First-principles data

Ga₄AsP₃ (space group P4̄3m, no. 215) | PET-OMAD-S (machine-learned potential) | Hill shear modulus: 41.78 GPa | polycrystalline Young's modulus (Hill): 105.4 GPa | alloy formation enthalpy from the F4̄3m parent compounds GaP and GaAs: 4.981 meV/atom | ν (Hill average): 0.261 | HV (empirical estimate): 6.309 GPa | longitudinal sound velocity vl (polycrystalline): 5.375 km/s
Sn₂Ge₂Te₃Se (space group Cm, no. 8) | DFT-PBE | atomic volume: 30.3 Å³ per atom
BaTiO3 (space group C2221), neutral O vacancy (site 5 of 5), 30-atom cell | DFT-PBE | average outward movement of the atoms coordinating the defect site: 0.115 angstrom | maximum atomic displacement in the host lattice: 0.257 angstrom
CdZnS2 (space group P3m1), neutral Cd vacancy (site 3 of 4), 48-atom cell, from the pure elements | SCAN (remark: doubtful: it includes the strain energy of another functional's geometry) | formation energy: 4.30 eV
Ge₄SnSiN₈ (space group I4̄, no. 82) | DFT-PBEsol (remark: doubtful: it includes the strain energy of another functional's geometry) | ΔHf: -0.25 eV/atom
ScInN₂ (space group Pmmn, no. 59) | DFT-PBE | CBM effective mass: 0.71 m_e
InGaAl₂P₄(112̄0) surface (space group R3m, no. 160), 5.9 Å film | HSE06+D3(BJ) | calculated smallest direct gap: 1.216 eV
Zr₂TiSe₆ (space group C2/m, no. 12), substitutional lanthanum on the zirconium site, 1 in 6 | r2SCAN+D3(BJ) | substitutional energy: 0.43 eV
BiSbSeTe₂, substitutional magnesium on the bismuth site in a sheet, 1 in 4 | DFT-PBEsol (remark: doubtful) | WF: 5.24 eV
SrZn₂Sb₂(101̄1) surface (space group P3̄m1, no. 164), 10.4 Å film | DFT-PBEsol | specific surface energy: 0.62 J m-2
bcc elemental chromium(1 1 1) surface, 11.4 Å film | DFT-PBEsol | WF: 4.21 eV; vs observed: Cr (Im-3m): work function = 4.6 eV (average value)
Ti₃GeO₈ (space group C2/m, no. 12) | DFT-PBEsol | ΔHf: -2.79 eV/atom
VBrCl (space group Cm, no. 8) | PBE0 | calculated largest spacing between adjacent energy levels near the Fermi level: 4.741 eV | calculated energy separation between the highest filled and lowest empty states: 4.741 eV | largest local spin magnetic moment μ_spin: 2.461 μB
LaY (space group P-6m2), (11-20) surface, 10.9 Å film | DFT-PBEsol | mean distance to the closest neighbouring atom: 3.470 angstrom | geometric slab thickness excluding atomic radii: 9.156 angstrom | closest atom–atom distance: 3.462 angstrom
Janus SnSSe, 2D sheet, 3 layers | DFT (LDA) | cleaving energy: 0.20 J m-2
RhCo (space group P-6m2) | PET-OMat-S (machine-learned potential) (remark: without LO-TO splitting) | highest Γ-point phonon frequency: 256 cm^-1
TaVO5 (space group P21/m), (010) surface, 9.3 Å film | PBEsol+U | calculated VBM–CBM gap: 1.26 eV
Bi₂Sb₂S₃Se₃ (space group Cm, no. 8) | PBE+D3(BJ) | a-axis lattice constant: 6.954 angstrom | lattice parameter b: 4.015 angstrom | c lattice constant: 18.68 angstrom
HfTe2 (space group P-3m1), sheet, 3 layers | DFT (LDA) | cleaving energy: 0.32 J m-2
Cs₂GeCS (space group P6̄m2, no. 187) | DFT-PBEsol (remark: doubtful) | DOS within ~0.2 eV of EF: 0.594 states/eV per atom
ZrTiCu2 (space group Cm), Li substituting for Cu (site 1 of 3), 1 in 12 | DFT-PBEsol | DOS within ~0.4 eV of EF: 1.077 states/eV per atom
NiIr(1 1 0) surface (space group P4/mmm, no. 123), 3.8 Å film | DFT-PBE | specific surface energy: 2.53 J m-2
coesite (SiO2) (space group C2/c), Al substituting for Si (site 2 of 2), 1 in 8 | DFT-PBE | total magnetization of the cell: 1 μB | largest local spin magnetic moment μ_spin: 0.180 μB
RuIrNiCu (space group Pmm2, no. 25) | DFT-PBE | atomic volume: 12.9 Å³ per atom
BeZnO2 (space group P3m1), Al substituting for Zn, 1 in 9 | MACE-MPA-0+D3(BJ) (machine-learned potential) | substitutional energy: -3.23 eV
Fe4Te3S5 (space group R3) | PET-OMat-S (machine-learned potential) | atomic volume: 15.8 Å³ per atom
antiferrodistortive strontium titanium trioxide | PET-OMAD-S+D3(BJ) (machine-learned potential) | atomic volume: 11.5 Å³ per atom; vs observed: volume = 11.84 Å³/atom (diffraction)
MgMnO3 (space group R-3), neutral Mg-on-Mn antisite, 40-atom cell | revTPSS | total magnetization of the cell: 1.026 μB | largest local spin magnetic moment μ_spin: 2.711 μB
CoAgAl₂(1 1 0) surface (space group P4/mmm, no. 123), 4.1 Å film | DFT-PBE | specific surface energy: 1.44 J m-2
PtNi₃GeSi (space group P3m1, no. 156), substitutional palladium on the platinum site (10-fold site), 25% Pd | DFT (r2SCAN) | DOS within ~0.4 eV of EF: 0.442 states/eV per atom
BSb, sheet | DFT-PBEsol | calculated largest spacing between adjacent energy levels near the Fermi level: 0.315 eV | calculated energy separation between the highest filled and lowest empty states: 0.315 eV
Li₃Al₂(0001) surface (space group R3̄m, no. 166), 18.8 Å film | DFT-PBE | specific surface energy: 1.87 J m-2